Simulation summary

Task: estimate the r2SCAN with spin–orbit coupling result for K2Sn(OH)6 (R-3).
Answer: r2SCAN+SOC band gap 4.61 eV

In experiments on NbSi2 (P6422), the volume is 14.60 Å³/atom (diffraction).
Q: What does r2SCAN meta-GGA give for C40 NbSi2 (P6422)?
A: The cell volume per atom is 14.6 Å³ per atom.

Task: estimate the r2SCAN+U result for Li2Cu3(SeO3)2(SeO4)2 (C2/c).
Answer: Vzz(Li) 0.079 ×10²¹ V/m², η of the EFG at Li 0.48, modulus of the lithium nuclear quadrupole coupling e²Qq/h 0.077 MHz and max. NQR freq. (Li) 0.040 MHz

Task: estimate the r2SCAN meta-GGA result for HfAuGa (F-43m).
Answer: elastic modulus c11 187 GPa, elastic modulus c12 111 GPa and elastic modulus c44 76.7 GPa

Q: What does r2SCAN meta-GGA give for Mg4Ir2In5 (P2/m)?
A: The average Mg Bader charge is 1.57 e, the average Ir Bader charge is -2.16 e and the average In Bader charge is -0.39 e.

Q: What does r2SCAN+U give for W(PO4)F (C2/c)?
A: The elastic modulus c44 is 5.2 GPa, the elastic modulus c55 is 54.8 GPa, the elastic modulus c66 is 57.9 GPa, the elastic modulus c15 is -24.0 GPa, the elastic modulus c25 is -13.1 GPa and the elastic modulus c35 is 6.3 GPa.

Q: What does r2SCAN meta-GGA give for Sc7Au2Se2 (Imm2)?
A: The Sc–Au nearest-neighbor distance is 2.70 Å and the Sc–Se nearest-neighbor distance is 2.77 Å.

Q: What does r2SCAN meta-GGA give for Ti3GaB4 (Pmmm)?
A: The lightness in the CIE L*a*b* color space is 76, the redness (a*) is 1, the color parameter b* is 6 and the CIELAB chroma C* is 7.